Calculated properties

CaAg3Si2 (Cmmm) / DFT (LDA) / density of states within about 0.2 eV of the Fermi level: 0.298 states/eV per atom
Zr2Pb2CGe3 (Pmm2) / DFT-r2SCAN / density of states within about 0.2 eV of the Fermi level: 0.511 states/eV per atom
Cu₂MgCa₃ (P4/mmm, tetragonal) / BEEF-vdW / volume: 26.2 Å³ per atom
LiIn4F5 (I4/m) / SevenNet-0+D3(BJ) (machine-learned potential) (remark: without LO-TO splitting) / highest zone-center phonon frequency: 395 cm⁻¹
Li₂AgPS₄ (I4̄2m, tetragonal), +6.75% shear deformation between [100] and [001] / M06-2X / calculated band gap: 5.61 eV
BiRbK₂F₆ (R3, rhombohedral), +1% isotropic strain within the (112̄0) plane / DFT (LDA) / energy relative to the unstrained cell: 0.402 meV/atom / mean in-plane stress, positive in tension: 0.315 GPa
fluorite-type germania / MACE-MPA-0 (machine-learned potential) / formation energy: -1.22 eV per atom [experiment: GeO2 (phase not stated): formation enthalpy = -535 kJ/mol]
LaSi₂Ge₃ (Imm2, orthorhombic) / DFT-r2SCAN / formation energy: -0.21 eV per atom
Zn₂Cd₂S₃Te (R3m, rhombohedral), (0001)-plane biaxial strain: -3%, cell clamped out of plane / MACE-MPA-0 (machine-learned potential) / lowest optical phonon at the zone centre (negative if imaginary): 19.08 cm⁻¹
Hg₂Cd₃S₄Te (Imm2, orthorhombic) / DFT-PBEsol / shear modulus (Hill average): 14.91 GPa / Young's modulus (Hill average): 41.10 GPa / Poisson's ratio (Hill average): 0.378 / longitudinal speed of sound in a polycrystal: 3.500 km/s / transverse speed of sound in a polycrystal: 1.552 km/s / elastic Debye temperature: 174.5 K
AlNi₄La (Cmmm, orthorhombic) / PET-OMat-S (machine-learned potential) / volume: 14.9 Å³ per atom
AlInO₃ (R3m, rhombohedral) / r2SCAN+rVV10 / formation energy: -2.64 eV per atom
chalcopyrite CuBSe2 (I-42d), -4.5% biaxial strain in the (100) plane, other dimensions held / DFT-HSE06 (remark: without LO-TO splitting) / highest zone-center phonon frequency: 679 cm⁻¹
AlKTe₂ (I4̄2d, tetragonal) / PET-OMAD-S+D3(BJ) (machine-learned potential) (remark: doubtful: it relaxed to a cell whose proportions differ from the given one's by over 8%; without LO-TO splitting) / highest zone-center phonon frequency: 346 cm⁻¹
InAu₂Ba₂ (Immm, orthorhombic) / DFT-HSE06 / density of states within about 0.2 eV of the Fermi level: 0.587 states/eV per atom
NbTa₂MoC₄ (P4/mmm, tetragonal) / SevenNet-l3i5 (machine-learned potential) / elastic constant C44: 85.78 GPa / Poisson's ratio (Hill average): 0.311 / longitudinal speed of sound in a polycrystal: 6.686 km/s / transverse speed of sound in a polycrystal: 3.498 km/s / elastic Debye temperature: 522.2 K
CsH₂I (Pmmn, orthorhombic) / DFT (LDA) / hole mass (harmonic mean over directions): 1.252 m_e
SnTi₄N₂O (P6̄m2, hexagonal) / OFR2 / density of states within about 0.2 eV of the Fermi level: 0.533 states/eV per atom
Bi₂Fe (Pnnm, orthorhombic) / PBEsol+DMFT / largest lasting moment of a d shell in the paramagnet: 1.745 μB / largest instantaneous moment of a d shell: 2.260 μB / mass enhancement of the quasiparticles: 3.776
WNb (Cmmm, orthorhombic) / DFT-r2SCAN / longest distance from Nb to its first shell of neighbours: 2.794 Å
AgCuFr₂S₃O (Cm, monoclinic) / SCAN (remark: doubtful: it includes the strain energy of another functional's geometry) / formation energy: -0.68 eV per atom
Hg₂CdMgSe₄ (I4̄2m, tetragonal), uniaxially strained by +1.6% along [100] / DFT-PBEsol / calculated smallest direct gap: 0.154 eV
Rh2O3(II)-type aluminum oxide / DFT-HSE06 / calculated band gap: 7.50 eV [experiment: Al2O3 (phase not stated): band gap = 8.7 eV]
PbSnPd₆ (Fm3̄m, cubic) / DFT (LDA) (remark: doubtful: it includes the strain energy of another functional's geometry) / formation energy: -0.40 eV per atom
SiO₂ (silicon dioxide) (Cc, monoclinic), +1.6% isotropic strain within the (010) plane / DFT-r2SCAN / volume: 15.5 Å³ per atom [experiment: unstrained SiO2 (Cc): volume = 14.74 Å³/atom (diffraction)]
MgCaSrPAs (Cmc2₁, orthorhombic) / MACE-MPA-0 (machine-learned potential) / volume: 25.8 Å³ per atom
Ga₄P₂AsSb (P4̄2m, tetragonal) / PET-OMAD-S (machine-learned potential) / volume: 22.7 Å³ per atom
GaInNa₂Se₄ (I4̄, tetragonal), at 1 GPa / DFT-HSE06 / lattice constant a: 6.658 Å / lattice constant c: 10.02 Å / density: 4.087 g/cm³ / mean distance to the nearest neighbour: 2.540 Å / shortest distance from Ga to its first shell of neighbours: 2.402 Å / longest distance from Ga to its first shell of neighbours: 2.402 Å
CdSiF6 (R-3) / r2SCAN+D3(BJ)-ATM (remark: without LO-TO splitting) / highest zone-center phonon frequency: 715 cm⁻¹
CuRh₂Mo (Pmmm, orthorhombic) / DFT-HSE06 / calculated band gap: 0.00 eV
VS₂ (vanadium disulfide) (R3̄m, rhombohedral), keeping the TaS₂ lattice / r2SCAN+rVV10 / net magnetic moment: 0.33 μB per atom
Sc₂Br₄ICl (Cm, monoclinic) / PET-OMat-S+D3(BJ) (machine-learned potential) / formation energy: -2.01 eV per atom